Computed values

ZnSe (zinc selenide)
functional: GGA-PBE
calculated minimum direct energy gap: 1.223 eV
observed: band gap = 2.58 eV (sphalerite, at Γ)

RuAl [R-3m], under +1% of biaxial strain in the (111) plane
functional: r²SCAN
N(E) within ~0.4 eV of E<sub>F</sub>: 0.710 states/eV per atom

YSc2In2N5 [Imm2], (010) surface, 4.6 Å film
functional: GGA-PBE
CBM depth below vacuum: 2.60 eV

(111) simple cubic germanium surface, 9.2 Å thin film
functional: WC
calculated E<sub>g</sub>: 0.00 eV

AuAg<sub>7</sub> [Pmm2], neutral Au vacancy, 32-site supercell, μ_Ag at the Ag-rich limit
functional: GGA-PBE
remark: doubtful: it includes the strain energy of another functional's geometry
defect formation enthalpy ΔH<sub>f</sub>: 0.95 eV

Si3GeC2 [Cc], (010) surface, 15.2 Å film
functional: GGA-PBE
remark: doubtful: it includes the strain energy of another functional's geometry
surface energy γ: 1.26 J/m2

(100) Sc<sub>2</sub>Ni<sub>2</sub>Sn surface [P4/mbm], 10.5 Å thin film
functional: GGA-PBE
N(E) within ~0.2 eV of E<sub>F</sub>: 0.561 states/eV per atom

(001) pyrite-type tin dioxide surface [Pa-3], 7.8 Å thin film
functional: GGA-PBE
surface energy γ: 1.40 J/m2

HfZrTi<sub>2</sub>Ge<sub>4</sub>Si<sub>4</sub> [C222]
functional: PET-OMAD-S (machine-learned potential)
volume: 15.8 Å^3/atom

CdAlCrS<sub>4</sub> [Imma]
functional: LDA
net magnetic moment μ: 0.43 μB/atom

(110) CsCl-type VMn surface, 8.1 Å thin film
functional: GGA-PBE
remark: doubtful
calculated E<sub>g</sub>: 0.00 eV

D03 triiron silicide
functional: GGA-PBE
net magnetic moment μ: 1.26 μB/atom
observed: saturation moment per atom = 1.2 μB (DO3, extrapolated to 0 K)

(10-10) hexagonal close-packed aluminum surface, 19.7 Å thin film
functional: PW91
N(E) within ~0.4 eV of E<sub>F</sub>: 0.421 states/eV per atom

bcc Fe [Im-3m]
functional: GGA-PBEsol
N(E) within ~0.2 eV of E<sub>F</sub>: 0.951 states/eV per atom
Fermi-surface average of v<sub>F</sub>: 4.146 10⁵ m/s
degree of spin polarisation around E<sub>F</sub>: 44.88 %
highest spin moment of any atom: 2.101 μB
observed: ordered moment = 2.2 μB (for Fe, neutron scattering)

(11-20) AuAlTe<sub>2</sub> surface [P3m1], 6.6 Å thin film
functional: GGA-PBEsol
IP: 5.16 eV

(0001) α-quartz silica surface, 7.3 Å thin film
functional: PBE0@PBE
IP: 10.27 eV
observed: SiO2 (amorphous): ionisation energy = 9.4 eV

PdNiSi<sub>2</sub>, slab cut parallel to the (010) plane, around 11 Å in thickness, indices relative to the ordered structure's axes
functional: r²SCAN
calculated E<sub>g</sub>: 0.00 eV

NbMoCr<sub>2</sub>Al<sub>2</sub>C<sub>2</sub> [P3m1], neutral C vacancy (next to 3 Cr and 3 Mo), relative to the pure elements, supercell of 32 atoms
functional: GGA-PBEsol
remark: doubtful: it includes the strain energy of another functional's geometry
defect formation enthalpy ΔH<sub>f</sub>: 0.90 eV

B2CSe [R3m]
functional: LAK
remark: doubtful: it includes the strain energy of another functional's geometry
formation energy from the elements: 0.24 eV atom⁻¹

(0001) rhombohedral antimony surface [R-3m], 3.7 Å thin film
functional: LDA
surface energy γ: 0.35 J/m2

(010) Pt<sub>3</sub>NiSi<sub>4</sub> surface [P2<sub>1</sub>/m], 8.8 Å thin film
functional: LDA
workfunction: 4.99 eV

(001) rock salt hafnium carbide surface [Fm-3m], 7.0 Å thin film
functional: LDA
workfunction: 4.26 eV
observed: HfC (Fm-3m): work function = 3.47 eV (298 K)

Ti<sub>2</sub>Mo<sub>3</sub> [C2/m]
functional: PET-MAD-S 1.6 (machine-learned potential)
volume: 16.0 Å^3/atom

(010) ordered Hf<sub>0.75</sub>Zr<sub>0.25</sub>O<sub>2</sub> surface [Immm], 3.4 Å thin film
functional: GGA-PBE
surface energy γ: 1.97 J/m2

W<sub>2</sub>MoSi<sub>6</sub>, slab cut parallel to the (001) plane, thickness ≈ 10 Å, indexed as {100} in the underlying tetragonal cell, Hf substituted for the outermost W
functional: GGA-PBEsol
remark: doubtful
workfunction: 4.38 eV

GaTe [R3m], sheet, 2 layers
functional: SCAN
hole effective mass (harmonic mean over directions): 1.095 m0

(11-20) ordered Hf<sub>0.5</sub>Zr<sub>0.5</sub>N surface [P-6m2], 4.8 Å thin film
functional: WC
N(E) within ~0.2 eV of E<sub>F</sub>: 0.631 states/eV per atom

(11-20) ordered Ta<sub>0.5</sub>Nb<sub>0.5</sub>P surface [P-6m2], 10.0 Å thin film
functional: MACE-MPA-0 (machine-learned potential)
surface energy γ: 2.02 J/m2

WMoS<sub>3</sub>Se [Cm]
functional: SevenNet-0+D3(BJ) (machine-learned potential)
volume: 18.0 Å^3/atom

InAs (indium arsenide), slab cut parallel to the (110) plane, ~9 Å thick, outermost As replaced by N
functional: GGA-PBEsol
CBM depth below vacuum: 4.69 eV

(110) ordered PbS<sub>0.8</sub>Te<sub>0.2</sub> surface [I4/m], 20.1 Å thin film
functional: PET-OMat-S (machine-learned potential)
surface energy γ: 0.24 J/m2

Fe<sub>2</sub>O<sub>3</sub> (ferric oxide) [R-3c], (0001) face, 4.4 Å thin film
functional: r²SCAN
remark: doubtful
workfunction: 3.52 eV
observed: Fe2O3 (α, R-3c): work function = 5.4 eV (single crystal, (0001) face, polished and annealed)